DFT results

compound  space group  case  functional  result  measured
rhombohedral BaTiO3  -  element: O  r²SCAN, initial state alone  mean initial-state E_B(O 1s) 526.47 eV; range of initial-state O 1s binding energies across sites 0.00 eV  -
Ti9C7Bi2  #164  -  r2SCAN  incompressibility 166 GPa  -
Fe2Pd7  P-31m  -  r2SCAN  magnetic moment per atom 0.98 μ_B/atom  -
K3Sc3PoSe5  #11  neutral Se vacancy, Se-rich  r2SCAN  formation energy 4.49 eV  -
Na2C2O4  P21/c  -  r²SCAN+rVV10  cell volume per atom 11.3 A^3/atom  volume = 11.71 Å³/atom (140 K, diffraction)
Hf2Pt2AlSb  #115  -  r2SCAN  density 12.16 g/cc; energy relative to competing phases 22 meV per atom; cohesive energy 6.15 eV per atom  -
WRh  #62  -  r2SCAN  cell volume per atom 14.7 A^3/atom  -
PrNiGe3  #107  (100) facet, without spin polarization  LDA  work function 4.14 eV  -
Ru2TiAl  #51  -  r2SCAN  cell volume per atom 13.8 A^3/atom  -
Mg2PtO4  I-42d  O vacancy  the study of a defect (r²SCAN, against HSE06's band edges)  defect formation energy for a midgap Fermi level, minimized over the allowed atomic chemical potentials 2.58 eV  -
La2Si  #189  -  r2SCAN  density 5.75 g/cc; energy relative to competing phases 6 meV per atom; cohesive energy 4.77 eV per atom; N(E_F) 0.84 per eV per atom  -
CsMn2Se3  #63  -  r²SCAN+rVV10  cell volume per atom 28.5 A^3/atom  -
HgTiO3  #148  -  r²SCAN+U+rVV10  density 8.03 g/cc; energy relative to competing phases 51 meV per atom  -
AgInZrSe2S2  #74  neutral Ag vacancy, Ag-rich  r2SCAN  formation energy 0.96 eV  -
Mg2SnSiN4  Pc  Al on Sn's site  r²SCAN+rVV10, against HSE06's band edges  acceptor level above the VBM 0.93 eV; distance of the deepest charge transition level from the closer band edge 0.93 eV  -
Zr2N2Te  #71  -  r2SCAN  density 5.71 g/cc; energy relative to competing phases 18 meV per atom; cohesive energy 6.28 eV per atom  -